W3Mo2S10, neutral W(Mo) (site 1 of 2) in a sheet, 30-atom cell by GFN1-xTB (tight binding) => calculated largest gap near EF 1.827 eV, calculated HOMO-LUMO energy gap ΔEHL 1.827 eV
SnGeSSe3 (C2/m) by r2SCAN+rVV10 => calculated largest gap near EF 0.308 eV, calculated HOMO-LUMO energy gap ΔEHL 0.308 eV
akimotoite (MgSiO3) (R-3), Ta substituting for Mg, 1 in 8 by r2SCANh => calculated largest gap near EF 4.791 eV, calculated HOMO-LUMO energy gap ΔEHL 2.589 eV, total spin magnetic moment of the cell 3 Bohr magnetons, maximum local spin moment 1.994 Bohr magnetons; vs lab value: undoped MgSiO3 (enstatite, Pbca): band gap 8.8 eV (300 K, normal-incidence specular reflectance)
La3CuSnS7 (P63, hexagonal), Cl(S) (site 3 of 3), 1 in 28 by LDA => calculated largest gap near EF 1.348 eV, calculated HOMO-LUMO energy gap ΔEHL 0.000 eV
HCrO2 (Cc, monoclinic), neutral v(O) (site 1 of 2), 32-atom cell by DSH => calculated largest gap near EF 4.842 eV, calculated HOMO-LUMO energy gap ΔEHL 4.842 eV, total spin magnetic moment of the cell 0.000 Bohr magnetons, maximum local spin moment 2.642 Bohr magnetons; vs lab value: HCrO2 (phase not stated): optical gap 3.0 eV (n-type inner layer of passive film on Cr, pH 8.5 buffer, photocurrent spectroscopy)
ScInGa2O6 (Cm), S substituting for O (next to 3 Ga), 1 in 18 by SCAN+rVV10 => calculated largest gap near EF 2.427 eV, calculated HOMO-LUMO energy gap ΔEHL 2.427 eV
GaSI (Pmn21, orthorhombic), neutral v(S), 36-atom cell by r2SCAN+D4 => calculated largest gap near EF 0.727 eV, calculated HOMO-LUMO energy gap ΔEHL 0.169 eV
scheelite-type LuVO4, Er(V), 1 in 8 by HISS (remark: doubtful) => calculated largest gap near EF 2.903 eV; vs lab value: undoped LuVO4 (I41/amd): band gap 3.87 eV (luminescence excitation spectra)
Na4MgGe2Se6 (C2, monoclinic), Ca(Na) (site 4 of 4), 1 in 8 by BLYP => calculated largest gap near EF 1.661 eV, calculated HOMO-LUMO energy gap ΔEHL 0.000 eV; vs lab value: undoped Na4MgGe2Se6 (C2): band gap 2.53 eV (UV-vis-NIR diffuse reflectance)
KAgCO3 (Ibca, orthorhombic), Ga(C), 1 in 4 by HSE06 (remark: doubtful: the run may have ended in a false, metastable or unconverged electronic or spin state) => calculated largest gap near EF 3.443 eV, calculated HOMO-LUMO energy gap ΔEHL 0.000 eV
AgBi3O4Br2 (Amm2), Pb substituting for Bi (site 2 of 3), 1 in 9 by r2SCAN+rVV10 (remark: doubtful) => calculated largest gap near EF 1.061 eV
NiBi2F8, Pb(Bi) in a sheet, 1 in 6 by r2SCAN (remark: not the ground state) => calculated largest gap near EF 2.154 eV, calculated HOMO-LUMO energy gap ΔEHL 0.412 eV
In5Al2Sb7 (Imm2) by r2SCAN-L => calculated largest gap near EF 0.374 eV, calculated HOMO-LUMO energy gap ΔEHL 0.374 eV
Ba2BiI (R-3m) by DD-r2SCANH => calculated largest gap near EF 1.832 eV, calculated HOMO-LUMO energy gap ΔEHL 1.832 eV
pseudolyonsite (Cu3V2O8), Ag(Cu) (site 2 of 2), 1 in 6 by PBEsol0 (remark: not the ground state; doubtful) => calculated largest gap near EF 2.691 eV; vs lab value: undoped Cu3V2O8 (phase not stated): band gap 2.0 eV (indirect)
chalcopyrite CuInSe2 (I-42d), Bi substituting for In, 1 in 8 by r2SCAN0 => calculated largest gap near EF 1.522 eV, calculated HOMO-LUMO energy gap ΔEHL 1.522 eV; vs lab value: undoped CuInSe2 (I-42d): band gap 1.04 eV (298 K)
Rb2AcLaS4 (P2/m, monoclinic) by CAM-B3LYP => calculated largest gap near EF 6.560 eV, calculated HOMO-LUMO energy gap ΔEHL 6.560 eV
Ni2VPO7 (Cm, monoclinic) by GW (G₀W₀@r2SCAN) => calculated largest gap near EF 3.925 eV, calculated HOMO-LUMO energy gap ΔEHL 3.925 eV
Sc2Se3, Y substituting for Sc in a sheet, 1 in 14 by HISS => calculated largest gap near EF 2.859 eV, calculated HOMO-LUMO energy gap ΔEHL 2.859 eV
tetragonal Pb3O4, As(Pb) (6-fold site), 1 in 12 by TASK => calculated largest gap near EF 1.110 eV, calculated HOMO-LUMO energy gap ΔEHL 0.000 eV; vs lab value: undoped Pb3O4 (red lead, P42/mbc): band gap 2.14 eV
MgSnO2 (Fmm2, orthorhombic), Na(Mg) (site 1 of 2), 8.33% Na by LDA => calculated largest gap near EF 2.398 eV, calculated HOMO-LUMO energy gap ΔEHL 0.000 eV
SrZnO2 (P3121, trigonal), neutral v(Sr), 36-atom cell by DD-RSH-CAM => calculated largest gap near EF 2.844 eV, calculated HOMO-LUMO energy gap ΔEHL 1.828 eV, total spin magnetic moment of the cell 2 Bohr magnetons, maximum local spin moment 0.713 Bohr magnetons; vs lab value: SrZnO2 (Pnma): band gap 3.95 eV (nanostructure, optical absorption edge)
CrSeBr, Sb(Se) in a sheet, 1 in 12 by HISS => calculated largest gap near EF 1.292 eV, calculated HOMO-LUMO energy gap ΔEHL 1.292 eV, total spin magnetic moment of the cell 37 Bohr magnetons, maximum local spin moment 3.367 Bohr magnetons
GaI2 (C2/m, monoclinic) by HSE06+D3(BJ) => calculated largest gap near EF 2.242 eV, calculated HOMO-LUMO energy gap ΔEHL 2.242 eV
CdHg5SeTe5 (P1, triclinic) by HISS => calculated largest gap near EF 0.339 eV, calculated HOMO-LUMO energy gap ΔEHL 0.339 eV
Mg2SnGeN4 (Pmn21, orthorhombic), In(Sn), 1 in 4 by r2SCANh => calculated largest gap near EF 1.640 eV, total spin magnetic moment of the cell 1 Bohr magnetons, maximum local spin moment 0.560 Bohr magnetons
orthorhombic-II HfO2, Ag(Hf), 12.5% Ag by DD-PBE0 => calculated largest gap near EF 3.584 eV, calculated HOMO-LUMO energy gap ΔEHL 1.498 eV, total spin magnetic moment of the cell 1 Bohr magnetons, maximum local spin moment 0.264 Bohr magnetons; vs lab value: undoped HfO2 (phase not stated): band gap 5.8 eV (approximate)
Be2Zn2STe3 (P-4m2, tetragonal), In(Be), 1 in 8 by LDA => calculated largest gap near EF 0.442 eV, calculated HOMO-LUMO energy gap ΔEHL 0.000 eV
RbH4VO2F4 (C2/c) by PBEsol => calculated largest gap near EF 3.762 eV, calculated HOMO-LUMO energy gap ΔEHL 0.227 eV
LiBa2GaS4 (P21/m), Br substituting for S (site 1 of 3), 1 in 16 by HSE06 => calculated largest gap near EF 1.555 eV, calculated HOMO-LUMO energy gap ΔEHL 1.135 eV, total spin magnetic moment of the cell 1 Bohr magnetons, maximum local spin moment 0.226 Bohr magnetons; vs lab value: undoped LiBa2GaS4 (P21/m): band gap 3.54 eV (diffuse reflectance)
GaAl7N7As (Pm, monoclinic) by TASK (remark: doubtful) => calculated largest gap near EF 0.863 eV
GaAl5P2As4 (P3m1, trigonal) by PBEsol+D3 => calculated largest gap near EF 1.229 eV, calculated HOMO-LUMO energy gap ΔEHL 1.229 eV